Relaxed structures from a DFT study of Ag on Pb's site in PbS (Fm-3m)

They can include metastable forms and reference structures, such as a clean host or a free molecule. Learned potentials proposed many of the starting structures, and made any amorphous part.

A periodic cell (AgPb26S27, charge -1), relaxed in r2SCAN+rVV10:
54
Lattice="8.9129 0 -8.9129 0 8.9129 -8.9129 8.9129 8.9129 0" pbc="T T T"
Pb 14.956 14.915 -17.776
Ag 9.335 9.351 -17.403
Pb 6.027 8.922 -14.858
S 8.857 8.878 -14.893
S 11.831 11.878 -14.905
S 14.8 14.835 -14.886
Pb 8.955 5.997 -14.85
Pb 11.937 8.926 -14.805
Pb 8.952 11.902 -14.801
Pb 11.922 14.87 -14.814
S 8.866 5.928 -11.932
S 5.907 8.902 -11.919
S 11.857 8.899 -11.949
S 8.87 11.89 -11.941
S 14.812 11.879 -11.931
S 11.846 14.836 -11.936
Pb 8.957 2.954 -11.804
Pb 5.995 5.964 -11.826
Pb 11.915 5.96 -11.833
Pb 2.971 8.918 -11.799
Pb 8.919 8.906 -11.845
Pb 14.953 8.93 -11.786
Pb 5.992 11.884 -11.83
Pb 11.931 11.89 -11.825
Pb 8.967 14.917 -11.785
S 8.842 2.948 -8.985
S 5.893 5.931 -8.955
S 11.833 5.914 -8.955
S 2.932 8.877 -8.964
S 8.869 8.868 -8.959
S 5.887 11.889 -8.951
S 11.82 11.87 -8.959
Pb 6.021 2.956 -8.873
Pb 2.981 5.996 -8.876
Pb 8.942 5.96 -8.88
Pb 5.982 8.905 -8.911
Pb 11.954 8.93 -8.874
S 14.839 8.91 -8.929
Pb 3.029 11.899 -8.879
Pb 8.959 11.942 -8.868
S 8.879 14.824 -8.948
S 5.891 2.964 -5.975
S 2.929 5.935 -5.983
S 8.864 5.91 -5.988
S 5.874 8.899 -5.963
S 11.832 8.901 -5.991
S 8.861 11.871 -6.001
Pb 3.01 2.975 -5.905
Pb 5.996 5.963 -5.915
Pb 8.953 8.926 -5.876
Pb 6.001 11.885 -5.9
S 2.933 2.963 -3.021
S 5.904 5.931 -3.011
S 8.893 8.911 -2.987

A periodic cell (AgPb26S27, charge +1), relaxed in r2SCAN+rVV10:
54
Lattice="8.9129 0 -8.9129 0 8.9129 -8.9129 8.9129 8.9129 0" pbc="T T T"
S 8.383 8.91 -15.78
Pb 11.844 8.912 -14.831
S 11.859 11.887 -14.841
Pb 14.817 11.949 -14.821
S 14.821 14.847 -14.824
Pb 8.903 3.002 -11.87
S 8.898 5.939 -11.891
Pb 11.847 5.928 -11.859
S 11.854 8.913 -11.853
Pb 14.823 8.913 -11.858
S 8.899 11.886 -11.886
Pb 11.851 11.898 -11.856
S 14.84 11.882 -11.854
Pb 8.899 14.834 -11.865
S 11.875 14.871 -11.875
Pb 8.933 8.913 -11.848
Pb 14.852 14.813 -11.845
S 5.921 8.909 -11.702
S 9.105 8.907 -9.112
Pb 6.036 2.981 -8.867
S 8.924 3.041 -8.921
Pb 11.863 2.999 -8.907
S 5.917 5.884 -8.891
Pb 8.925 5.869 -8.94
S 11.884 5.938 -8.901
S 3.071 8.912 -8.853
Pb 5.91 8.911 -8.904
Pb 11.841 8.911 -8.939
S 5.918 11.946 -8.888
S 11.89 11.885 -8.9
Pb 8.929 11.953 -8.933
Pb 6.031 14.842 -8.871
S 8.918 14.771 -8.92
Pb 11.851 14.827 -8.907
S 15.809 8.906 -8.375
Pb 8.866 2.988 -6.034
Pb 8.861 14.84 -6.045
S 5.909 2.976 -5.91
S 2.94 5.946 -5.928
Pb 5.899 5.877 -5.912
S 8.886 5.879 -5.919
Pb 11.834 5.903 -5.95
Pb 8.895 8.916 -5.923
S 11.694 8.918 -5.923
S 8.889 11.933 -5.92
Pb 11.837 11.927 -5.946
Pb 14.667 8.912 -5.758
S 5.697 8.913 -5.705
S 8.85 8.914 -3.081
S 2.963 2.956 -2.963
Pb 5.941 3.01 -2.93
S 5.926 5.938 -2.945
Pb 11.851 8.913 -2.95
Ag 0.566 0.059 -0.577

A periodic cell (AgPb63S64, charge -1), relaxed in r2SCAN+rVV10:
128
Lattice="-11.8838 0 11.8838 0 11.8838 11.8838 -11.8838 11.8838 0" pbc="T T T"
S -11.849 11.902 2.934
Pb -5.889 2.987 3.013
S -2.927 2.987 3.012
Pb -8.873 5.968 3.01
S -5.903 5.958 3.011
S -8.872 8.933 3.011
Pb -11.836 8.977 2.974
Pb -14.762 11.904 2.982
Pb -11.833 11.905 5.948
Pb -8.87 2.986 5.994
S -5.902 2.988 5.981
Pb -11.837 5.963 5.989
S -8.872 5.959 5.98
Pb -5.893 5.963 5.991
S -2.929 5.963 5.986
Pb -14.802 8.932 5.987
S -11.842 8.93 5.98
Pb -8.869 8.939 5.984
S -5.898 8.932 5.986
Pb -17.776 11.902 5.99
S -14.813 11.902 5.986
S -8.871 11.902 5.976
Pb -14.802 14.874 5.989
S -11.842 14.871 5.978
S -11.84 11.901 8.941
Pb -11.835 2.957 9.007
S -8.87 2.987 8.956
Pb -14.801 5.958 8.966
S -11.841 5.957 8.954
Pb -8.868 5.958 8.965
S -5.897 5.963 8.955
Pb -17.779 8.932 8.964
S -14.812 8.931 8.955
Pb -11.834 8.932 8.959
S -8.866 8.931 8.954
Pb -5.886 8.94 8.967
S -2.927 8.931 8.956
Pb -20.785 11.905 9.004
S -17.781 11.902 8.954
Pb -14.809 11.902 8.959
Pb -8.861 11.904 8.963
S -5.893 11.901 8.953
Pb -17.778 14.873 8.964
S -14.811 14.874 8.955
Pb -11.833 14.879 8.963
S -8.867 14.876 8.953
S -11.841 17.844 8.955
Pb -14.8 17.851 8.968
S -11.84 2.923 11.927
Pb -14.76 2.958 11.932
Pb -11.835 5.92 11.933
Pb -17.777 5.963 11.93
S -14.813 5.957 11.926
S -8.873 5.954 11.923
S -17.787 8.93 11.925
Pb -14.807 8.932 11.932
S -11.84 8.917 11.926
Pb -8.861 8.934 11.931
S -5.895 8.931 11.926
Pb -20.792 8.977 11.931
S -20.83 11.901 11.918
Pb -17.818 11.904 11.934
S -14.825 11.9 11.927
Pb -11.829 11.908 11.938
S -8.867 11.899 11.923
Pb -5.838 11.906 11.931
S -2.857 11.9 11.934
Pb -20.788 14.842 11.931
S -17.789 14.871 11.924
Pb -14.804 14.879 11.934
S -11.842 14.874 11.925
Pb -8.864 14.878 11.932
S -5.895 14.872 11.926
Pb -17.774 17.848 11.931
S -14.812 17.844 11.926
S -8.873 17.846 11.924
Pb -11.834 17.907 11.933
Pb -14.757 20.859 11.931
S -11.84 20.874 11.927
Ag -23.665 11.98 11.982
Pb -14.801 5.958 14.899
S -11.843 5.954 14.893
Pb -17.782 8.939 14.898
S -14.813 8.931 14.901
Pb -11.836 8.933 14.905
S -8.867 8.931 14.899
Pb -20.786 11.904 14.865
S -17.791 11.902 14.896
Pb -14.803 11.904 14.905
S -11.844 11.899 14.9
Pb -8.86 11.905 14.907
S -5.901 11.902 14.893
Pb -23.72 14.842 14.863
S -20.758 14.871 14.893
Pb -17.781 14.868 14.899
S -14.814 14.876 14.9
Pb -11.835 14.878 14.903
S -8.867 14.876 14.9
Pb -20.753 17.841 14.898
S -17.783 17.845 14.896
S -11.843 17.845 14.894
Pb -14.798 17.851 14.898
Pb -17.772 20.82 14.897
S -14.811 20.818 14.897
Pb -14.8 8.94 17.881
S -11.841 8.931 17.872
Pb -17.773 11.903 17.877
S -14.814 11.901 17.873
Pb -11.835 11.906 17.929
S -8.874 11.902 17.866
Pb -20.752 14.868 17.87
S -17.781 14.873 17.869
Pb -14.799 14.866 17.88
S -11.841 14.872 17.872
Pb -23.72 17.848 17.876
S -20.755 17.846 17.868
Pb -17.776 17.844 17.875
S -14.813 17.841 17.868
Pb -20.753 20.82 17.878
S -17.784 20.816 17.866
S -14.811 14.874 20.84
S -17.782 17.842 20.838
S -20.754 20.818 20.839
Pb -14.763 11.904 20.888
S -11.832 11.9 20.909
Pb -17.771 14.867 20.852
Pb -20.753 17.851 20.853
Pb -23.719 20.859 20.894

A periodic cell (AgPb26S27, charge -1), relaxed in r2SCAN+rVV10:
54
Lattice="8.9129 0 -8.9129 0 8.9129 -8.9129 8.9129 8.9129 0" pbc="T T T"
Ag 8.91 8.962 -17.765
Pb 5.994 8.911 -14.903
S 8.923 8.91 -14.934
S 11.889 11.879 -14.866
S 14.856 14.854 -14.865
Pb 5.953 5.945 -11.876
S 8.912 5.929 -11.899
Pb 11.88 5.952 -11.877
S 5.937 8.913 -11.898
Pb 8.893 8.913 -11.9
S 11.898 8.912 -11.905
Pb 5.951 11.881 -11.877
S 8.914 11.889 -11.891
Pb 11.875 11.875 -11.878
S 14.859 11.884 -11.893
S 11.881 14.855 -11.893
Pb 8.915 2.941 -11.845
Pb 8.917 14.889 -11.837
Pb 5.988 2.946 -8.918
S 8.919 2.887 -8.917
Pb 11.843 2.946 -8.913
S 5.94 5.937 -8.923
Pb 8.915 5.912 -8.918
S 11.883 5.931 -8.924
S 2.901 8.911 -8.917
Pb 5.927 8.911 -8.937
S 8.915 8.904 -8.925
Pb 11.909 8.914 -8.897
S 14.924 8.911 -8.933
S 5.946 11.886 -8.921
Pb 8.917 11.931 -8.917
S 11.886 11.884 -8.921
Pb 5.993 14.886 -8.913
S 8.912 14.915 -8.925
Pb 11.843 14.893 -8.913
Pb 8.917 2.944 -5.984
S 2.974 5.934 -5.953
S 8.912 5.928 -5.954
Pb 5.957 5.953 -5.952
Pb 2.954 8.915 -5.968
Pb 5.953 11.876 -5.958
S 8.915 11.886 -5.951
Pb 8.919 14.89 -5.985
S 5.944 2.971 -5.949
Pb 11.878 5.945 -5.949
S 5.935 8.913 -5.944
Pb 8.938 8.914 -5.921
S 11.891 8.908 -5.947
Pb 11.877 11.883 -5.949
S 2.974 2.971 -2.98
S 5.941 5.939 -2.983
Pb 2.923 0 -2.923
Pb 5.972 8.915 -2.948
S 8.911 8.908 -2.922

A periodic cell (AgPb63S64, charge -1), relaxed in r2SCAN+rVV10:
128
Lattice="-11.8838 0 11.8838 0 11.8838 11.8838 -11.8838 11.8838 0" pbc="T T T"
Pb -2.93 2.932 0.003
Pb -5.941 5.944 0.005
Pb -8.955 8.96 0.008
Ag -11.885 11.934 0.06
Pb -11.88 8.957 2.935
Pb -14.807 11.885 2.931
S -11.877 11.883 2.898
Pb -8.949 11.886 2.939
Pb -11.881 14.817 2.937
Pb -5.939 2.967 2.972
S -2.968 2.97 2.975
Pb -8.917 5.945 2.97
S -5.939 5.944 2.976
S -8.91 8.915 2.978
Pb -8.916 2.967 5.949
S -5.941 2.971 5.947
Pb -11.882 5.942 5.947
S -8.912 5.945 5.948
Pb -5.94 5.943 5.948
S -2.969 5.944 5.947
Pb -14.849 8.92 5.945
S -11.883 8.918 5.944
Pb -8.916 8.922 5.948
S -5.94 8.916 5.948
Pb -17.826 11.885 5.947
S -14.851 11.885 5.943
Pb -11.89 11.885 5.899
S -8.916 11.886 5.941
Pb -5.939 11.885 5.948
Pb -8.916 14.85 5.948
Pb -14.85 14.851 5.945
S -11.883 14.851 5.944
Pb -11.882 17.829 5.949
S -8.913 2.969 8.92
Pb -14.847 5.942 8.925
S -11.883 5.941 8.918
Pb -8.919 5.941 8.926
S -5.941 5.944 8.919
Pb -17.827 8.921 8.923
S -14.854 8.915 8.918
Pb -11.883 8.916 8.915
S -8.912 8.913 8.919
Pb -5.94 8.922 8.924
S -2.97 8.915 8.918
S -17.825 11.886 8.919
Pb -14.852 11.885 8.919
S -11.876 11.882 8.906
Pb -8.912 11.886 8.919
S -5.937 11.885 8.922
Pb -5.941 14.849 8.923
Pb -17.827 14.851 8.922
S -14.855 14.854 8.917
Pb -11.883 14.852 8.917
S -8.913 14.857 8.919
Pb -14.847 17.828 8.924
S -11.883 17.825 8.918
Pb -8.919 17.83 8.926
Pb -11.885 2.93 8.959
Pb -20.846 11.886 8.968
Pb -2.928 11.886 8.96
Pb -11.884 20.844 8.965
S -11.883 2.897 11.887
S -14.853 5.941 11.889
Pb -11.882 5.897 11.889
S -8.912 5.941 11.89
S -17.826 8.919 11.889
Pb -14.856 8.917 11.889
S -11.884 8.907 11.886
Pb -8.909 8.917 11.889
S -5.941 8.919 11.89
S -20.873 11.884 11.893
Pb -17.877 11.886 11.88
S -14.86 11.882 11.892
Pb -11.883 11.884 11.887
S -8.906 11.885 11.88
Pb -5.889 11.884 11.895
S -2.893 11.884 11.882
Pb -20.837 14.816 11.891
S -17.825 14.852 11.888
Pb -14.855 14.852 11.889
S -11.882 14.855 11.888
Pb -8.91 14.853 11.889
S -5.938 14.851 11.89
Pb -17.823 17.828 11.889
S -14.853 17.827 11.888
S -8.912 17.827 11.89
Pb -11.883 17.879 11.887
Pb -14.808 20.842 11.888
S -11.882 20.87 11.889
Pb -14.846 5.942 14.853
S -11.882 5.94 14.859
Pb -8.917 5.943 14.855
Pb -17.824 8.922 14.856
S -14.852 8.913 14.86
Pb -11.882 8.917 14.861
S -8.91 8.916 14.861
Pb -5.938 8.92 14.856
S -17.83 11.886 14.855
Pb -14.851 11.885 14.857
S -11.889 11.884 14.859
Pb -8.914 11.886 14.856
S -5.939 11.885 14.856
Pb -17.824 14.85 14.855
S -20.794 14.857 14.862
S -14.853 14.857 14.859
Pb -11.882 14.851 14.86
S -8.91 14.856 14.861
S -17.823 17.827 14.86
Pb -14.845 17.829 14.853
S -11.881 17.828 14.859
S -14.852 20.801 14.859
Pb -14.847 8.921 17.831
S -11.882 8.918 17.829
Pb -8.916 8.921 17.833
S -14.849 11.885 17.832
S -8.914 11.885 17.829
Pb -14.848 14.848 17.831
S -17.824 14.855 17.831
S -11.882 14.851 17.832
S -20.795 17.827 17.832
Pb -17.824 17.829 17.832
S -14.853 17.826 17.831
S -17.824 20.8 17.832
Pb -11.876 11.883 17.883
S -14.855 14.855 20.801
S -17.825 17.827 20.803
S -20.797 20.802 20.804
S -11.888 11.884 20.87

A periodic cell (AgPb26S27, charge -1), relaxed in HSE06:
54
Lattice="8.9129 0 -8.9129 0 8.9129 -8.9129 8.9129 8.9129 0" pbc="T T T"
Pb 11.935 11.893 -17.775
Pb 14.957 14.912 -17.777
Ag 9.322 9.329 -17.417
Pb 6.03 8.928 -14.856
S 8.863 8.885 -14.892
S 11.834 11.885 -14.901
S 14.802 14.841 -14.896
Pb 8.965 6.001 -14.847
Pb 11.936 8.929 -14.805
Pb 8.966 11.894 -14.805
Pb 11.927 14.88 -14.813
S 11.856 8.9 -11.951
S 8.868 5.933 -11.931
S 5.905 8.9 -11.918
S 8.865 11.891 -11.946
S 14.809 11.873 -11.928
S 11.84 14.841 -11.934
Pb 8.966 2.957 -11.796
Pb 5.999 5.957 -11.829
Pb 11.926 5.967 -11.828
Pb 2.973 8.927 -11.796
Pb 8.93 8.921 -11.839
Pb 14.951 8.928 -11.789
Pb 5.999 11.894 -11.828
Pb 11.93 11.888 -11.82
Pb 8.965 14.912 -11.784
S 8.849 2.949 -8.977
S 5.894 5.935 -8.954
S 11.836 5.904 -8.96
S 2.933 8.885 -8.959
S 8.858 8.863 -8.968
S 5.879 11.89 -8.959
S 11.826 11.87 -8.963
S 8.874 14.769 -8.951
Pb 6.032 2.957 -8.863
Pb 2.981 6.001 -8.864
Pb 8.96 5.964 -8.868
Pb 5.987 8.921 -8.9
Pb 11.936 8.932 -8.86
S 14.778 8.911 -8.934
Pb 8.972 11.93 -8.855
S 5.883 2.962 -5.982
S 2.922 5.929 -5.989
S 8.862 5.903 -5.989
S 5.871 8.899 -5.964
S 11.832 8.906 -5.991
S 8.858 11.871 -5.998
Pb 3.014 2.975 -5.901
Pb 5.999 5.967 -5.902
Pb 8.969 8.933 -5.893
Pb 6.007 11.888 -5.898
S 2.928 2.962 -3.027
S 5.9 5.936 -3.011
S 8.889 8.91 -3.047

A periodic cell (AgPb26S27, net moment 1 μB), relaxed in HSE06:
54
Lattice="8.9129 0 -8.9129 0 8.9129 -8.9129 8.9129 8.9129 0" pbc="T T T"
Pb 14.954 14.925 -17.781
Ag 9.324 9.356 -17.414
Pb 6.034 8.927 -14.862
S 8.869 8.892 -14.894
S 11.848 11.91 -14.889
S 14.82 14.831 -14.9
Pb 8.966 6.022 -14.848
Pb 11.946 8.931 -14.794
Pb 8.962 11.888 -14.798
Pb 11.933 14.897 -14.808
S 8.868 5.918 -11.92
S 5.921 8.908 -11.902
S 11.878 8.907 -11.939
S 8.863 11.913 -11.938
S 14.809 11.892 -11.928
S 11.836 14.831 -11.916
Pb 8.957 2.942 -11.799
Pb 5.99 5.968 -11.837
Pb 11.929 5.981 -11.833
Pb 2.966 8.928 -11.793
Pb 8.922 8.921 -11.841
Pb 14.939 8.921 -11.801
Pb 5.983 11.885 -11.843
Pb 11.925 11.874 -11.827
Pb 8.958 14.925 -11.786
S 8.85 2.976 -8.977
S 5.906 5.919 -8.955
S 2.932 8.893 -8.953
S 8.868 8.865 -8.958
S 5.889 11.912 -8.96
Pb 6.028 2.942 -8.87
S 11.853 5.897 -8.946
Pb 2.978 6.022 -8.861
Pb 8.961 5.982 -8.865
Pb 5.985 8.921 -8.906
Pb 11.951 8.934 -8.854
S 14.806 8.914 -8.923
Pb 3.027 11.888 -8.866
Pb 8.969 11.926 -8.857
S 11.83 11.894 -8.95
S 8.885 14.741 -8.94
S 5.902 2.983 -5.989
S 2.937 5.925 -5.974
S 8.878 5.896 -5.971
S 11.843 8.916 -5.98
S 8.874 11.894 -5.996
Pb 3.011 2.964 -5.904
Pb 5.994 5.981 -5.897
S 5.884 8.906 -5.944
Pb 8.974 8.934 -5.877
Pb 6 11.876 -5.901
S 2.922 2.984 -3.01
S 5.903 5.929 -3.008
S 8.901 8.913 -3.019

A periodic cell (AgPb26S27, charge +1), relaxed in HSE06:
54
Lattice="8.9129 0 -8.9129 0 8.9129 -8.9129 8.9129 8.9129 0" pbc="T T T"
S 8.368 8.908 -15.771
Pb 11.885 8.913 -14.835
S 11.864 11.891 -14.846
Pb 14.805 11.946 -14.811
S 14.822 14.836 -14.824
Pb 8.903 3.01 -11.883
S 8.901 5.934 -11.878
Pb 11.854 5.921 -11.864
S 11.852 8.913 -11.853
Pb 14.825 8.913 -11.896
S 8.902 11.889 -11.876
Pb 11.855 11.905 -11.862
S 14.845 11.884 -11.86
Pb 8.9 14.825 -11.878
S 11.873 14.865 -11.874
Pb 8.948 8.914 -11.823
Pb 14.849 14.806 -11.834
S 5.92 8.909 -11.708
S 9.095 8.904 -9.1
Pb 11.817 8.911 -8.956
Pb 6.035 2.994 -8.87
Pb 11.875 3.008 -8.908
S 8.918 3.055 -8.916
S 5.918 5.878 -8.882
Pb 8.931 5.877 -8.944
S 11.873 5.934 -8.903
S 3.06 8.912 -8.859
Pb 5.889 8.911 -8.927
Pb 8.933 11.943 -8.938
S 11.878 11.889 -8.902
S 5.917 11.95 -8.881
S 8.912 14.749 -8.914
Pb 6.031 14.827 -8.875
Pb 11.863 14.819 -8.911
S 15.802 8.905 -8.362
Pb 8.869 3.001 -6.032
Pb 8.862 14.828 -6.046
S 5.91 2.987 -5.91
S 2.946 5.942 -5.933
Pb 5.89 5.879 -5.901
S 8.88 5.872 -5.916
Pb 11.823 5.896 -5.948
Pb 8.917 8.918 -5.9
S 11.699 8.919 -5.921
S 8.882 11.937 -5.92
Pb 11.827 11.931 -5.945
Pb 14.676 8.912 -5.768
S 5.715 8.912 -5.724
S 8.856 8.913 -3.068
S 2.961 2.961 -2.961
S 5.931 5.935 -2.951
Pb 11.857 8.912 -2.957
Pb 5.939 3.018 -2.92
Ag 0.553 0.083 -0.564

A periodic cell (AgPb26S27, charge -1), relaxed in DD-RSH-CAM:
54
Lattice="8.9129 0 -8.9129 0 8.9129 -8.9129 8.9129 8.9129 0" pbc="T T T"
Pb 11.935 11.893 -17.774
Pb 14.955 14.911 -17.776
Ag 9.27 9.278 -17.469
Pb 6.031 8.928 -14.853
S 8.867 8.888 -14.886
S 11.835 11.887 -14.901
S 14.802 14.841 -14.895
Pb 8.965 6.001 -14.843
Pb 11.934 8.929 -14.806
Pb 8.967 11.894 -14.805
Pb 11.927 14.88 -14.813
S 11.86 8.9 -11.95
S 8.869 5.932 -11.929
S 5.906 8.9 -11.917
S 8.865 11.894 -11.944
S 14.81 11.873 -11.927
S 11.841 14.841 -11.934
Pb 8.967 2.962 -11.795
Pb 5.998 5.956 -11.829
Pb 11.926 5.967 -11.829
Pb 2.976 8.928 -11.796
Pb 8.93 8.923 -11.841
Pb 14.95 8.93 -11.79
Pb 5.999 11.894 -11.828
Pb 11.931 11.888 -11.821
Pb 8.966 14.91 -11.785
S 8.852 2.959 -8.974
S 5.896 5.934 -8.953
S 11.838 5.903 -8.96
S 2.94 8.888 -8.956
S 8.863 8.87 -8.963
S 5.88 11.894 -8.958
S 11.829 11.873 -8.964
Pb 6.033 2.962 -8.861
Pb 2.985 6.001 -8.864
Pb 8.961 5.963 -8.866
Pb 5.985 8.923 -8.899
Pb 11.935 8.932 -8.861
S 14.781 8.913 -8.932
Pb 8.973 11.929 -8.854
S 8.875 14.771 -8.95
S 5.882 2.963 -5.98
S 2.922 5.927 -5.988
S 8.862 5.902 -5.986
S 5.871 8.899 -5.96
S 11.834 8.906 -5.989
S 8.858 11.874 -5.995
Pb 3.013 2.975 -5.901
Pb 5.999 5.967 -5.901
Pb 8.968 8.933 -5.894
Pb 6.006 11.888 -5.898
S 2.929 2.964 -3.027
S 5.901 5.936 -3.011
S 8.891 8.912 -3.043

A periodic cell (AgPb26S27, net moment 1 μB), relaxed in DD-RSH-CAM:
54
Lattice="8.9129 0 -8.9129 0 8.9129 -8.9129 8.9129 8.9129 0" pbc="T T T"
Pb 11.927 11.881 -17.777
Pb 14.955 14.924 -17.783
Ag 9.141 9.172 -17.598
Pb 6.043 8.93 -14.857
S 8.882 8.899 -14.903
S 11.852 11.914 -14.885
S 14.823 14.832 -14.896
Pb 8.965 6.024 -14.845
Pb 11.937 8.936 -14.802
Pb 8.964 11.88 -14.811
Pb 11.93 14.895 -14.811
S 8.872 5.924 -11.912
S 5.931 8.91 -11.894
S 11.883 8.907 -11.939
S 8.866 11.922 -11.94
S 14.813 11.897 -11.924
S 11.841 14.832 -11.914
Pb 8.959 2.952 -11.789
Pb 5.987 5.966 -11.841
Pb 11.935 5.979 -11.835
Pb 2.972 8.931 -11.784
Pb 8.926 8.929 -11.848
Pb 14.935 8.92 -11.804
Pb 5.98 11.891 -11.846
Pb 11.923 11.873 -11.825
Pb 8.955 14.924 -11.783
S 8.863 2.976 -8.964
S 5.915 5.925 -8.951
S 5.887 11.921 -8.958
Pb 6.038 2.951 -8.87
S 11.862 5.896 -8.942
Pb 2.981 6.025 -8.862
Pb 8.966 5.973 -8.862
S 2.924 8.9 -8.94
Pb 5.978 8.93 -8.904
S 8.893 8.889 -8.933
Pb 11.958 8.939 -8.854
S 14.857 8.918 -8.917
Pb 8.968 11.934 -8.857
S 11.834 11.897 -8.945
S 8.891 14.784 -8.934
S 5.902 2.987 -5.986
S 2.939 5.926 -5.972
S 8.881 5.894 -5.962
S 11.845 8.917 -5.979
S 8.878 11.898 -5.991
Pb 3.008 2.967 -5.907
Pb 5.992 5.977 -5.891
S 5.883 8.906 -5.94
Pb 8.975 8.94 -5.87
Pb 6.002 11.876 -5.903
S 2.926 2.989 -3.009
S 5.907 5.928 -3.004
S 8.906 8.918 -2.967

A periodic cell (AgPb26S27, charge +1), relaxed in DD-RSH-CAM:
54
Lattice="8.9129 0 -8.9129 0 8.9129 -8.9129 8.9129 8.9129 0" pbc="T T T"
S 8.359 8.909 -15.766
Pb 11.874 8.913 -14.835
S 11.864 11.891 -14.845
Pb 14.805 11.947 -14.811
S 14.821 14.838 -14.824
Pb 8.902 3.008 -11.885
S 8.902 5.935 -11.881
Pb 11.854 5.921 -11.864
S 11.857 8.913 -11.857
Pb 14.825 8.913 -11.885
S 8.903 11.89 -11.878
Pb 11.856 11.905 -11.862
S 14.844 11.884 -11.859
Pb 8.899 14.828 -11.88
S 11.874 14.866 -11.875
Pb 5.938 5.895 -11.833
Pb 8.952 8.914 -11.837
Pb 5.941 11.929 -11.832
S 5.923 8.908 -11.701
S 9.106 8.905 -9.111
Pb 11.831 8.911 -8.959
Pb 6.033 2.989 -8.868
S 8.919 3.049 -8.917
Pb 11.878 3.006 -8.907
S 5.92 5.877 -8.882
Pb 8.93 5.875 -8.944
S 11.876 5.933 -8.904
S 3.076 8.911 -8.858
Pb 5.899 8.912 -8.917
Pb 8.933 11.946 -8.938
S 11.881 11.889 -8.903
S 5.919 11.953 -8.88
Pb 6.028 14.832 -8.874
S 8.913 14.759 -8.915
Pb 11.865 14.821 -8.91
S 15.791 8.905 -8.354
Pb 8.868 2.995 -6.03
Pb 8.86 14.833 -6.045
S 5.909 2.985 -5.909
S 2.946 5.943 -5.932
Pb 5.89 5.878 -5.902
S 8.88 5.87 -5.919
Pb 11.822 5.898 -5.95
Pb 8.907 8.917 -5.91
S 11.693 8.919 -5.924
S 8.882 11.938 -5.922
Pb 11.826 11.93 -5.947
Pb 14.664 8.912 -5.757
S 5.71 8.912 -5.719
S 8.856 8.914 -3.082
S 2.962 2.96 -2.962
S 5.931 5.935 -2.952
Pb 11.859 8.912 -2.959
Ag 0.539 0.077 -0.547
